Calculated properties

r2SCAN meta-GGA gives NaSrZnBi (F4̄3m, cubic) a lowest ω_opt(Γ) (< 0 if imaginary) of 59.16 1/cm.
DFT (PBEsol) gives Zr₃Co₄Zn (R3̄m, rhombohedral) a single-crystal elastic constant C13 of 114.6 GPa, a single-crystal elastic constant C33 of 249.5 GPa, a single-crystal elastic constant C44 of 49.65 GPa, a largest local spin magnetic moment μ_spin of 0.740 Bohr magnetons, a ν (Hill average) of 0.341 and a polycrystalline longitudinal elastic wave velocity vl of 5.367 km s⁻¹.
HSEsol predicts that ScZrSnC (P3̄m1, trigonal) has a DOS within ~0.2 eV of EF of 0.358 states/eV per atom.
DFT (PBEsol) gives ScAlN₂ (Pmc2₁, orthorhombic) (under uniaxial strain of +0.75% in the [010] direction) an energy relative to the unstrained structure of 0.245 meV atom⁻¹.
DFT (PBEsol) predicts that Cu2ScGaS4 (I-4) has a bulk modulus K of 84 GPa.
r2SCAN meta-GGA gives Ti₄Mo₄C₃N (I4mm, tetragonal) a lowest ω_opt(Γ) (< 0 if imaginary) of 142.5 1/cm.
MACE-MPA-0 (machine-learned potential) predicts that Pd₃Cu₂ (R3̄m, rhombohedral) (at 8 GPa) has a lowest ω_opt(Γ) (< 0 if imaginary) of 62.78 1/cm.
GW (G₀W₀@r2SCAN) gives In₄AlP₅ (R3m, rhombohedral) a theoretical energy band gap of 1.7 eV. Measurements on Al0.2In0.8P (P63mc) find a band gap of 1.8 eV (nanostructure, 300 K, broad cathodoluminescence peak assigned to the shell).
AM05 predicts that Ca3BN3 (P4/mmm) has an E_f of -1.1 eV per atom.
OFR2 gives Sr₂Zn₂In₂CdGa₃ (C2, monoclinic) a theoretical energy band gap of 0.0 eV.
MS-PBEl predicts that Ca₂Cu₂AsSb (P6̄m2, hexagonal) (+2.4% (101̄0) biaxial strain) has a DOS within ~0.2 eV of EF of 0.188 states/eV per atom, an energy relative to the unstrained structure of 7.057 meV atom⁻¹ and a mean in-plane stress (negative in compression) of 2.568 GPa.
vdW-DF3-opt2 gives Ba₂SrAs₂O₈ (R3̄m, rhombohedral) a direction-averaged hole mass mh (harmonic mean) of 2.514 m₀.